First-principles data

Measurements on Gd2O2Se (P-3m1) find a band gap of 3.6 eV (powder). At the PBE+U level, gadolinium oxyselenide (space group P-3m1) shows a calculated E<sub>g</sub> of 1.96 eV.

According to LAK, Si3C2Ge (space group P3m1) has a calculated E<sub>g</sub> of 0.00 eV.

According to vdW-DF-cx, PtAsCu<sub>6</sub> (space group Fm-3m) (in the unit cell of PdPtCu<sub>6</sub>) has a calculated E<sub>g</sub> of 0.00 eV.

At the r2SCAN meta-GGA level, CsFeS<sub>2</sub> (space group Immm) shows a calculated E<sub>g</sub> of 1.36 eV.

According to HSE06 hybrid DFT, a nanosheet of ZrSnS<sub>4</sub> has a calculated E<sub>g</sub> of 1.18 eV.

At the DFT (PBE) level, RuNiSi<sub>4</sub> (space group R-3m) (at a pressure of 12 GPa) shows a calculated E<sub>g</sub> of 0.00 eV.

Experimentally, unstrained BiPd (orthorhombic, Cmc21) has a band gap of 0 eV (a metal, no gap). According to DFT (PBEsol), BiPd (space group P63/mmc) (+2.4% uniaxial strain along [1-100]) has a calculated E<sub>g</sub> of 0.00 eV.

At the GW (G0W0 from PBEsol) level, alpha-sodium aluminum dioxide (biaxially strained by +1.2% in the (0001) plane) shows a calculated E<sub>g</sub> of 7.11 eV.

At the HSE06@PBE level, Ge<sub>2</sub>N<sub>2</sub>O (space group Cmc2<sub>1</sub>) (biaxially strained by -0.8% in the (001) plane) shows a calculated E<sub>g</sub> of 4.35 eV.

Measurements on GeO2 (P3121) find a band gap of 6.6 eV (hexagonal, quartz type). According to r2SCAN meta-GGA, α-quartz GeO2 (space group P3121) has a calculated E<sub>g</sub> of 3.85 eV.

According to rSCAN, CuSbH<sub>4</sub> (space group Cmmm) has a calculated E<sub>g</sub> of 0.00 eV.

Experiment gives unstrained MoAl2 (phase not stated) a band gap of 0 eV (metallic, no gap). According to DFT (PBE), MoAl2 (space group P4/mmm) (-1.5% biaxial strain in the (001) plane) has a calculated E<sub>g</sub> of 0.00 eV.

In the lab, CsCl (Pm-3m) shows a band gap of 8.4 eV (approximate, exciton absorption not clearly separated, optical absorption). At the GW (G0W0 from LDA) level, rock-salt caesium chloride (space group Fm-3m) shows a calculated E<sub>g</sub> of 7.51 eV.

According to DFT (PBE), Ni8GeSi7 (space group Pm) (+3.6% uniaxial strain along [001], other dimensions held) has a calculated E<sub>g</sub> of 0.00 eV.

According to HSE06@PBE, HfCl4 (space group P2/c) has a calculated E<sub>g</sub> of 5.37 eV.

As measured, WMoS4 (alloy, P63/mmc) has a band gap of 1.4 eV (photoluminescence at ambient conditions). At the GFN1-xTB (tight binding) level, WMoS<sub>4</sub> (space group P-6m2) (remark: doubtful: it relaxed to a cell whose proportions differ from the given one's by over 8%) shows a calculated E<sub>g</sub> of 0.93 eV.

As measured, MgZnO2 (alloy, P63mc) has a band gap of 4.5 eV (film). According to HSE06@PBE, MgZnO<sub>2</sub> (space group P3m1) (under biaxial strain of +1.5% in the (0001) plane, other dimensions fixed) has a calculated E<sub>g</sub> of 3.49 eV.

At the r2SCAN meta-GGA level, Y<sub>4</sub>AlN<sub>5</sub> (space group R-3m) shows a calculated E<sub>g</sub> of 0.70 eV.

At the HSE06@PBE level, a nanosheet of MoWTe<sub>4</sub> (isotropic in-plane strain of -1.5%) shows a calculated E<sub>g</sub> of 1.65 eV.

In experiments on unstrained MgTe (β, wurtzite, P63mc), the band gap is 3.49 eV (direct). At the DFT (PBE) level, wurtzite magnesium telluride (space group P6<sub>3</sub>mc) (biaxially strained by -1% in the (11-20) plane) shows a calculated E<sub>g</sub> of 2.40 eV.

According to revTPSS, TiNbCSi (space group R3m) (on the lattice of HfNbCSi) has a calculated E<sub>g</sub> of 0.00 eV.

According to DFT (PBEsol), ZrMoSiGe (space group Pmmm) (remark: doubtful: it relaxed to a cell whose proportions differ from the given one's by over 8%) has a calculated E<sub>g</sub> of 0.00 eV.

According to optB88-vdW, Ta<sub>2</sub>W<sub>3</sub>Ge<sub>2</sub>Si<sub>8</sub> (space group Fmm2) (biaxially strained by +3% in the (001) plane) has a calculated E<sub>g</sub> of 0.00 eV.

According to DFT-LDA, Co3NiSi8 (space group C2/m) (-1% uniaxial strain along [010]) has a calculated E<sub>g</sub> of 0.00 eV.